Simulation summary

Hf₅B₂O₁₃ [C2]
functional: PBE
D_calc: 6.78 g/cm³
formation energy with respect to competing phases: 92 meV atom⁻¹
E_coh per atom: 7.36 eV per atom

cubic Laves phase HfW₂
functional: PBE
modulus of elasticity in shear: 95 GPa
E-modulus: 249 GPa

RbCaAs [Pnma]
functional: r2SCAN+rVV10
incompressibility: 30 GPa

tetragonal CsN₃ [I4/mcm]
functional: r2SCAN+rVV10
net spin moment: 0.00 μ_B/atom

CsCrO₂ [I-42d]
functional: r²SCAN
largest site-resolved magnetic moment: 2.34 μ_B
magnetization: 0.48 T
magnitude of the spin polarisation of the Fermi-level density of states: 100 %
FM stabilisation energy against the most favourable competing order: 45 meV per magnetic atom

Ra₂YTaO₆ [Fm-3m]
functional: TASK
calculated band-gap energy: 4.80 eV

Eu₃(AsO₄)₂ [R-3m]
functional: r²SCAN
remark: the magnetic order is undecided
largest site-resolved magnetic moment: 6.81 μ_B
magnetization: 1.36 T
magnitude of the spin polarisation of the Fermi-level density of states: 97 %
FM stabilisation energy against the most favourable competing order: 2 meV per magnetic atom

RbV₂F₆ [Fm-3m]
functional: r2SCAN+U
ΔHf: -3.12 eV per atom

Ra₂AuAs [Fm-3m]
functional: HSE06
calculated minimum vertical gap between the valence and conduction bands: 1.21 eV

NaInTe₂ [I4/mcm]
functional: r²SCAN
cell volume per atom: 31.8 Å³/atom
experiment: volume = 31.53 Å³/atom (diffraction)

Pd₈As [Cmmm]
functional: PBE
cell volume per atom: 15.9 Å³/atom

Ba₂HgAs₂ [I4/mmm]
functional: r2SCAN+rVV10
net spin moment: 0.00 μ_B/atom

CuMnF₅ [P-1]
functional: r2SCAN+U
ΔHf: -2.33 eV per atom

MnCoGa2 [I4/mmm]
functional: PBE
cell volume per atom: 12.9 Å³/atom
experiment: MnCoGa2 (Fm-3m): volume = 12.47 Å³/atom (diffraction)

NiPd₈As [C2/m]
functional: PBE
calculated band-gap energy: 0.00 eV

Ba3(BO3)2 [C2/c]
functional: r²SCAN
net spin moment: 0.00 μ_B/atom

antifluorite Na₂O, ion: Na, by: vacancy, directions: 1
functional: r2SCAN (on a learned potential's structures, which DFT didn't relax again where its forces were small, with any size correction from that potential's own relaxations)
diffusion barrier of sodium vacancies along the easiest route: 0.21 eV

ordered W₀.₅Mo₀.₅Pt [P4/mmm]
functional: r²SCAN
modulus of elasticity in shear: 154.6 GPa
E-modulus: 397 GPa

Ca₄Cu₃O₇ [Immm]
functional: PBE
net spin moment: 0.00 μ_B/atom

CsTiO₂ [I-4]
functional: r2SCAN+U
calculated band-gap energy: 0.65 eV

La₂TiN₂S₂ [Fmm2]
functional: HSE06
calculated minimum vertical gap between the valence and conduction bands: 1.82 eV

Ag2Cr3(P2S6)S4 [C2]
functional: r2SCAN+rVV10
ΔHf: -0.53 eV per atom

Rb2MnO3 [Cmcm]
functional: r2SCAN+U
ΔHf: -1.80 eV per atom

SrHgF2 [R-3m]
functional: HSE06
ΔHf: -2.89 eV per atom

AgIO3 [P212121]
functional: PBEsol, quasi-harmonic to first order
direction-averaged linear CTE at room temperature from PBEsol: 24.9 ppm/K
thermodynamic Gruneisen parameter γth from PBEsol at room temperature: 1.18
isochoric thermal pressure coefficient at room temperature calculated with the PBEsol functional: 2.68 MPa/K

V₂MoN₃ [P6₃/mmc]
functional: PBE
ΔHf: -0.91 eV per atom

NiSc₇I₁₂ [R-3]
functional: r2SCAN+rVV10
ΔHf: -1.27 eV per atom

Ni₂Au₇P [P6₃/mmc]
functional: r²SCAN
ΔHf: -0.11 eV per atom

LiVN₂ [P4/nmm]
functional: r²SCAN
cell volume per atom: 10.9 Å³/atom

TaTeSe [P3m1]
functional: r2SCAN+D4
D_calc: 8.59 g/cm³
formation energy with respect to competing phases: 49 meV atom⁻¹
density of states at the Fermi level: 0.65 per eV per atom

VSe₄ [C2/c]
functional: r2SCAN+rVV10
largest site-resolved magnetic moment: 1.21 μ_B
magnetization: 0.00 T

BaBi₂Sb [P4/mmm]
functional: PBEsol, harmonic
PBEsol frequency of the lowest zone-center optical mode (imaginary given as negative): 44 1/cm
ω_max(Γ) (PBEsol, no NAC): 121 1/cm
lowest cell-doubling zone-boundary phonon frequency from PBEsol (imaginary frequencies given as negative): -20 1/cm
most negative phonon frequency (PBEsol, 0 if no imaginary modes): -20 1/cm
upper edge of the PBEsol phonon spectrum: 122 1/cm